Simulation summary

At the DFT (PBEsol) level, Mo2AsB (P-6m2, no. 187) (in the Mo2AsP lattice) shows a basal-plane resistivity due to electron-phonon scattering at 300 K of 34.05 uOhm cm, a c-axis resistivity due to electron-phonon scattering at 300 K of 38.59 uOhm cm, a λ of 0.449 and a conduction-electron mean free path at 300 K of 4.577 nm.

According to DFT (PBEsol), Hf2Au (I4/mmm) has a basal-plane resistivity due to electron-phonon scattering at 300 K of 27.29 uOhm cm, a c-axis resistivity due to electron-phonon scattering at 300 K of 27.80 uOhm cm, a λ of 0.323 and a conduction-electron mean free path at 300 K of 8.411 nm.

At the r2SCAN meta-GGA level, δ′-niobium nitride (+1% isotropic strain within the (0001) plane) shows a basal-plane resistivity due to electron-phonon scattering at 300 K of 20.02 uOhm cm, a c-axis resistivity due to electron-phonon scattering at 300 K of 15.91 uOhm cm, a λ of 0.197 and a conduction-electron mean free path at 300 K of 14.37 nm. Experiment gives unstrained NbN (fcc, Fm-3m) a resistivity of 78 μΩ cm. Experiment gives unstrained NbN (phase not stated) a resistivity of 58 μΩ cm and an electron–phonon coupling constant of 0.95 (femtosecond pump-probe reflectivity).

At the r2SCAN meta-GGA level, TiNbAl2 (I4/mmm) shows a basal-plane resistivity due to electron-phonon scattering at 300 K of 20.79 uOhm cm, a c-axis resistivity due to electron-phonon scattering at 300 K of 21.14 uOhm cm, a λ of 0.440 and a conduction-electron mean free path at 300 K of 6.417 nm.

According to DFT (PBEsol), Ti3CN2 (I4/mmm) has a basal-plane resistivity due to electron-phonon scattering at 300 K of 13.55 uOhm cm, a c-axis resistivity due to electron-phonon scattering at 300 K of 17.28 uOhm cm, a λ of 0.480 and a conduction-electron mean free path at 300 K of 6.148 nm.

According to DFT (PBEsol), ZrTi2C3 (I4/mmm, no. 139) (in the Ti2VC3 lattice) has a basal-plane resistivity due to electron-phonon scattering at 300 K of 10.34 uOhm cm, a c-axis resistivity due to electron-phonon scattering at 300 K of 9.565 uOhm cm, a λ of 0.151 and a conduction-electron mean free path at 300 K of 31.58 nm.

According to DFT (PBEsol), Ru5Mo (P-6m2, no. 187) has a basal-plane resistivity due to electron-phonon scattering at 300 K of 11.57 uOhm cm, a c-axis resistivity due to electron-phonon scattering at 300 K of 14.97 uOhm cm, a λ of 0.600 and a conduction-electron mean free path at 300 K of 5.619 nm.

At the r2SCAN meta-GGA level, NbWC2 (P-6m2, no. 187) shows a basal-plane resistivity due to electron-phonon scattering at 300 K of 23.39 uOhm cm, a c-axis resistivity due to electron-phonon scattering at 300 K of 95.40 uOhm cm, a λ of 0.591 and a conduction-electron mean free path at 300 K of 3.825 nm.

At the DFT (PBEsol) level, Os (P63/mmc) (+1.6% biaxial strain in the (0001) plane) shows a basal-plane resistivity due to electron-phonon scattering at 300 K of 9.601 uOhm cm, a c-axis resistivity due to electron-phonon scattering at 300 K of 5.654 uOhm cm, a λ of 0.440 and a conduction-electron mean free path at 300 K of 7.911 nm. Measurements on unstrained Os (P63/mmc) find a resistivity of 9.52 μΩ cm (293 K) and an electron–phonon coupling constant of 0.39 (empirical, from tunnelling, Tc and specific heat). Measurements on unstrained Os (hexagonal close packed, P63/mmc) find a resistivity of 9.5 μΩ cm (293 K).

According to DFT (PBEsol), epsilon-tantalum nitride (P-62m, no. 189) (under 9 GPa pressure) has a basal-plane resistivity due to electron-phonon scattering at 300 K of 9.724 uOhm cm, a c-axis resistivity due to electron-phonon scattering at 300 K of 9.977 uOhm cm, a λ of 0.108 and a conduction-electron mean free path at 300 K of 36.38 nm. Measurements on TaN (ε, P-62m) at ambient pressure find a resistivity of 128 μΩ cm.

According to r2SCAN meta-GGA, molybdenum monoboride (MoB) (P-6m2, no. 187) (in the MoC lattice) (remark: doubtful) has a basal-plane resistivity due to electron-phonon scattering at 300 K of 41.79 uOhm cm, a c-axis resistivity due to electron-phonon scattering at 300 K of 26.46 uOhm cm, a λ of 1.864 and a conduction-electron mean free path at 300 K of 1.611 nm. In the lab, unstrained MoB (β, rhombic, Cmcm) shows a resistivity of 25 μΩ cm.

According to DFT (PBEsol), Al2CaSi2 (P-3m1, no. 164) has a basal-plane resistivity due to electron-phonon scattering at 300 K of 31.88 uOhm cm, a c-axis resistivity due to electron-phonon scattering at 300 K of 61.58 uOhm cm, a λ of 0.199 and a conduction-electron mean free path at 300 K of 15.00 nm.

At the r2SCAN meta-GGA level, AlAg (R-3m) shows a basal-plane resistivity due to electron-phonon scattering at 300 K of 6.455 uOhm cm, a c-axis resistivity due to electron-phonon scattering at 300 K of 7.925 uOhm cm, a λ of 0.388 and a conduction-electron mean free path at 300 K of 14.35 nm.

According to DFT (PBEsol), In (I4/mmm) (at 0.5 GPa) has a basal-plane resistivity due to electron-phonon scattering at 300 K of 7.065 uOhm cm, a c-axis resistivity due to electron-phonon scattering at 300 K of 7.601 uOhm cm, a λ of 0.884 and a conduction-electron mean free path at 300 K of 9.939 nm. Measurements on In (I4/mmm) at ambient pressure find a resistivity of 8.33 μΩ cm (in the basal plane, 298 K) and an electron–phonon coupling constant of 0.805 (inversion of superconducting tunnelling spectra). Measurements on In (tetragonal, I4/mmm) at ambient pressure find a resistivity of 8 μΩ cm (single crystal, along c, 298 K).

According to DFT (PBEsol), Hf2CN (P-3m1, no. 164) has a basal-plane resistivity due to electron-phonon scattering at 300 K of 32.48 uOhm cm, a c-axis resistivity due to electron-phonon scattering at 300 K of 16.42 uOhm cm, a λ of 0.489 and a conduction-electron mean free path at 300 K of 6.408 nm.

At the DFT (PBEsol) level, L12 Ag3Mg (-2.4% biaxial strain parallel to (001), zero out-of-plane strain) shows a basal-plane resistivity due to electron-phonon scattering at 300 K of 2.731 uOhm cm, a c-axis resistivity due to electron-phonon scattering at 300 K of 2.648 uOhm cm, a λ of 0.160 and a conduction-electron mean free path at 300 K of 31.96 nm.

At the r2SCAN meta-GGA level, AlTi2C MAX phase (P63/mmc, no. 194) (under 15 GPa pressure) shows a basal-plane resistivity due to electron-phonon scattering at 300 K of 6.971 uOhm cm, a c-axis resistivity due to electron-phonon scattering at 300 K of 24.55 uOhm cm, a λ of 0.156 and a conduction-electron mean free path at 300 K of 17.59 nm. In experiments on AlTi2C (P63/mmc) at ambient pressure, the resistivity is 39 μΩ cm (300 K) and the resistivity is 22.6 μΩ cm (298 K, electrical conductivity).

At the DFT (PBEsol) level, TiScN2 (P4/nmm, no. 129) ((2,2) superlattice) shows a basal-plane resistivity due to electron-phonon scattering at 300 K of 30.30 uOhm cm, a c-axis resistivity due to electron-phonon scattering at 300 K of 98.03 uOhm cm, a λ of 0.608 and a conduction-electron mean free path at 300 K of 4.394 nm.

At the DFT (PBEsol) level, AuAg2 (R-3m, no. 166) shows a basal-plane resistivity due to electron-phonon scattering at 300 K of 2.202 uOhm cm, a c-axis resistivity due to electron-phonon scattering at 300 K of 2.854 uOhm cm, a λ of 0.155 and a conduction-electron mean free path at 300 K of 39.40 nm.

According to DFT (PBEsol), AuLuGe (P63mc, no. 186) (+1.5% isotropic strain within the (0001) plane) (remark: doubtful) has a basal-plane resistivity due to electron-phonon scattering at 300 K of 46.44 uOhm cm, a c-axis resistivity due to electron-phonon scattering at 300 K of 113.9 uOhm cm, a λ of 0.148 and a conduction-electron mean free path at 300 K of 16.19 nm. Experiment gives unstrained AuLuGe (P63mc) a resistivity of 90 μΩ cm (polycrystal, 300 K).

According to DFT (PBEsol), hexagonal vanadium diboride (under 10 GPa pressure) has a basal-plane resistivity due to electron-phonon scattering at 300 K of 7.275 uOhm cm, a c-axis resistivity due to electron-phonon scattering at 300 K of 5.458 uOhm cm, a λ of 0.291 and a conduction-electron mean free path at 300 K of 11.26 nm. When VB2 (P6/mmm) at ambient pressure is measured, the resistivity is 13 μΩ cm (295 K, handbook value).

According to DFT (PBEsol), NiAs-type SnCu (P63/mmc, no. 194) has a basal-plane resistivity due to electron-phonon scattering at 300 K of 5.002 uOhm cm, a c-axis resistivity due to electron-phonon scattering at 300 K of 6.702 uOhm cm, a λ of 0.319 and a conduction-electron mean free path at 300 K of 17.05 nm.

At the r2SCAN meta-GGA level, B2 CoAl (Pm-3m) shows a basal-plane resistivity due to electron-phonon scattering at 300 K of 3.474 uOhm cm, a c-axis resistivity due to electron-phonon scattering at 300 K of 3.470 uOhm cm, a λ of 0.056 and a conduction-electron mean free path at 300 K of 86.05 nm. Experimentally, it has a resistivity of 14 μΩ cm (295 K).

At the DFT (PBEsol) level, delta-Ni2Al3 (under 6 GPa pressure) shows a basal-plane resistivity due to electron-phonon scattering at 300 K of 4.225 uOhm cm, a c-axis resistivity due to electron-phonon scattering at 300 K of 5.904 uOhm cm, a λ of 0.129 and a conduction-electron mean free path at 300 K of 30.91 nm.

According to r2SCAN meta-GGA, gamma-molybdenum monocarbide (under 20 GPa pressure) has a basal-plane resistivity due to electron-phonon scattering at 300 K of 6.292 uOhm cm, a c-axis resistivity due to electron-phonon scattering at 300 K of 7.891 uOhm cm, a λ of 0.172 and a conduction-electron mean free path at 300 K of 26.98 nm. Experimentally, MoC (fcc, Fm-3m) at ambient pressure has a resistivity of 49 μΩ cm. Experimentally, MoC (phase not stated) at ambient pressure has a resistivity of 49 μΩ cm (293 K) and an electron–phonon coupling constant of 0.67.

According to DFT (PBEsol), AlAgTi (I4mm, no. 107) (in the TiCuAl lattice) has a basal-plane resistivity due to electron-phonon scattering at 300 K of 11.71 uOhm cm, a c-axis resistivity due to electron-phonon scattering at 300 K of 13.23 uOhm cm, a λ of 0.192 and a conduction-electron mean free path at 300 K of 11.77 nm.

According to r2SCAN meta-GGA, TiHfN2 (P4/mmm, no. 123) ((1,1) superlattice) has a basal-plane resistivity due to electron-phonon scattering at 300 K of 26.60 uOhm cm, a c-axis resistivity due to electron-phonon scattering at 300 K of 20.90 uOhm cm, a λ of 1.071 and a conduction-electron mean free path at 300 K of 2.848 nm.

According to r2SCAN meta-GGA, HfTiCO (P4/mmm, no. 123) (in the TiHfCN lattice) has a basal-plane resistivity due to electron-phonon scattering at 300 K of 22.96 uOhm cm, a c-axis resistivity due to electron-phonon scattering at 300 K of 29.87 uOhm cm, a λ of 0.828 and a conduction-electron mean free path at 300 K of 3.622 nm.

At the DFT (PBEsol) level, Al3Pt2 (P-3m1, no. 164) (+3% biaxial strain parallel to (0001), zero out-of-plane strain) shows a basal-plane resistivity due to electron-phonon scattering at 300 K of 6.629 uOhm cm, a c-axis resistivity due to electron-phonon scattering at 300 K of 11.37 uOhm cm, a λ of 0.196 and a conduction-electron mean free path at 300 K of 23.71 nm.

At the DFT (PBEsol) level, MoTa (P4/nmm, no. 129) ((2,2) superlattice) shows a basal-plane resistivity due to electron-phonon scattering at 300 K of 4.922 uOhm cm, a c-axis resistivity due to electron-phonon scattering at 300 K of 5.672 uOhm cm, a λ of 0.281 and a conduction-electron mean free path at 300 K of 14.77 nm.

At the DFT (PBEsol) level, Al2RhTi (P3m1, no. 156) (remark: doubtful) shows a basal-plane resistivity due to electron-phonon scattering at 300 K of 87.40 uOhm cm, a c-axis resistivity due to electron-phonon scattering at 300 K of 166.6 uOhm cm, a λ of 1.223 and a conduction-electron mean free path at 300 K of 1.182 nm.

According to DFT (PBEsol), L1₁-ordered CuPt (under 15 GPa pressure) has a basal-plane resistivity due to electron-phonon scattering at 300 K of 2.215 uOhm cm, a c-axis resistivity due to electron-phonon scattering at 300 K of 4.045 uOhm cm, a λ of 0.128 and a conduction-electron mean free path at 300 K of 33.24 nm.